When Ta2Sn2S7Se (P3m1) (at 1 GPa) is calculated with r2SCAN+D3(BJ)-ATM+SOC, the theoretical energy band gap is 0.00 eV.
When Ca2CrO3Br (P4/nmm) is calculated with DFT-r2SCAN (remark: not the ground state), the theoretical energy band gap is 1.80 eV.
When Pt2Ge (P63/mmc) (on the lattice of Ni2Ge) is calculated with SCAN, the theoretical energy band gap is 0.00 eV.
When MgCd2Zn4Te7 (R3m) (+1.5% biaxial strain in the (0001) plane) is calculated with DFT-HSE06, the theoretical energy band gap is 1.74 eV.
When Co2NiCu2Al5 (Cm) is calculated with DFT-HSE06, the theoretical energy band gap is 0.00 eV.
We ran HSEsol on Hf6CdBi2 (P-62m) and found that its theoretical energy band gap is 0.00 eV.
When HfTiSnS6 (R-3) (R-3 order with 0% unlike pairs) is calculated with HSE06+D3, the theoretical energy band gap is 1.11 eV.
We ran MS1 on MoRuIrO6 (P3m1) (-3.6% biaxial strain in the (0001) plane) and found that its theoretical energy band gap is 0.00 eV.
When WIr (Cmmm) (+4.5% shear strain between [001] and [100]) is calculated with DFT-HSE06, the theoretical energy band gap is 0.00 eV.
We ran DD-PBE0 on SiO2 (Cc) and found that its theoretical energy band gap is 10.33 eV. Experimentally, SiO2 (quartz, P3121) has a band gap of 9.0 eV (approximate).
When CsOsF6 (R-3m) (-0.5% uniaxial strain along [1-100]) is calculated with DFT-PBEsol, the theoretical energy band gap is 1.23 eV.
We ran DFT-r2SCAN on Y2TaNbO8 (P2) and found that its theoretical energy band gap is 4.02 eV.
We ran DFT-HSE06 on CoPtNiGa (P4/nmm) (remark: doubtful: it relaxed to a cell whose proportions differ from the given one's by over 8%) and found that its theoretical energy band gap is 0.00 eV.
When HfTiSe2Te2 (P3m1) (at 1.5 GPa) is calculated with PBEsol+DMFT, the theoretical energy band gap is 0.00 eV.
We ran HSE06+D3 on C4H10 (P21/c) and found that its theoretical energy band gap is 8.48 eV.
When SrMg3Ge8O20 (Pm) is calculated with DFT-HSE06, the theoretical energy band gap is 4.64 eV.
When Y3Ru2Sn (P4/mmm) is calculated with DFT-HSE06, the theoretical energy band gap is 0.00 eV.
When RuFeCu4 (Pmmm) is calculated with PBEsol+DMFT, the theoretical energy band gap is 0.00 eV.
We ran DFT-HSE06 on Cs2TlCl5 (I4mm) (+0.75% uniaxial strain along [110]) and found that its theoretical energy band gap is 3.62 eV.
We ran GW (G₀W₀@r2SCAN) on Na5HCl4 (I4/mmm) and found that its theoretical energy band gap is 6.55 eV.
When Ca2Zn2GeSn (P-6m2) is calculated with DFT-HSE06, the theoretical energy band gap is 0.00 eV.
When Pd2CdAuZn (Cmcm) is calculated with DFT-PBEsol, the theoretical energy band gap is 0.00 eV.
We ran BLYP on CaCu6Ga2 (P4/mmm) and found that its theoretical energy band gap is 0.00 eV.
When Sc5Ag4Sn (P4/mmm) is calculated with DFT-PBEsol, the theoretical energy band gap is 0.00 eV.
When TiCoPtZn (I-4m2) is calculated with HSEsol, the theoretical energy band gap is 0.00 eV.
When BaMgF4 (Cmcm) is calculated with SCAN0, the theoretical energy band gap is 10.46 eV. When BaMgF4 (Cmc21) is measured, the optical gap is 9.5 eV (absorption onset from transmission and excitation spectra).
We ran HSE06+D3(BJ) on stibnite-type Bi2S3 (+1.5% biaxial strain in the (100) plane) and found that its theoretical energy band gap is 2.05 eV. As measured, unstrained Bi2S3 (Pnma) has a band gap of 1.3 eV (direct).
When Ti3PtSi4 (Pm) (+0.75% uniaxial strain along [001]) is calculated with rSCAN, the theoretical energy band gap is 0.00 eV.
We ran DFT-HSE06 on In2AlGa2P4As (Cm) (-2.4% uniaxial strain along [100]) and found that its theoretical energy band gap is 1.99 eV.
We ran DFT-PBEsol on Sc3Ir2Ag3 (P-62m) and found that its theoretical energy band gap is 0.00 eV.
We ran PBEsol+DMFT on FeCoSi (Pnma) (at 7.5 GPa) and found that its theoretical energy band gap is 0.00 eV.
When SrPd3Au2 (P6/mmm) is calculated with DFT-PBEsol, the theoretical energy band gap is 0.00 eV.